Computed values

As measured, CdS (F-43m) has a volume of 24.81 Å³/atom (diffraction). revPBE+D3(BJ) predicts that zincblende CdS has a volume of 25 Å3/atom.
r²SCAN+rVV10 gives PdPtSi$_2$ in #11 ((001)-plane biaxial strain: -3%, cell clamped out of plane) a density of states within about 0.2 eV of the Fermi energy of 0.215 states/eV per atom.
DFT-PBE predicts that PbGe2Te3 in P-3m1 has a m$_h$* (harmonic average over directions) of 0.078 m_e, a Hill shear modulus of 34.14 GPa, an isotropic Young's modulus in the Voigt–Reuss–Hill (VRH) scheme of 81.62 GPa, an elastic stiffness coefficient c$_{11}$ of 87.40 GPa and an elastic stiffness coefficient c$_{12}$ of 14.83 GPa.
DFT-PBE predicts that Ga$_3$GdO$_6$ in #12 has a minimum optical phonon frequency ω$_{min}$ at the Γ point (imaginary modes negative) of 66.79 cm^-1.
PBE+D3(BJ) predicts that Ga$_2$In$_2$SSe$_3$ in #156 (+2% isotropic strain within the (0001) plane) has a volume of 27 Å3/atom.
DFT-PBE predicts that Mn3SnN in R-3m (at 8 GPa) has an a of 5.384 Å, a length of lattice vector c of 6.867 Å, a ρ$_{calc}$ of 8.599 g/cc, a mean distance to the closest neighbouring atom of 2.082 Å, a minimum first-shell distance around N of 1.930 Å and a longest N bond length in the first coordination shell of 1.930 Å.
DFT-PBEsol predicts that C$_2$SiW in #156 (+2.25% isotropic strain within the (0001) plane) has a density of states within about 0.2 eV of the Fermi energy of 0.252 states/eV per atom, a mean Fermi speed of 4.652 10⁵ m/s, a strain energy of 16.38 meV atom⁻¹ and a half-trace of the in-plane stress tensor (compression negative) of 9.912 GPa.
MACE-MPA-0 (machine-learned potential) predicts that NbO$_2$ in #225 has an E − E$_{rutile}$ of 174.2 meV atom⁻¹.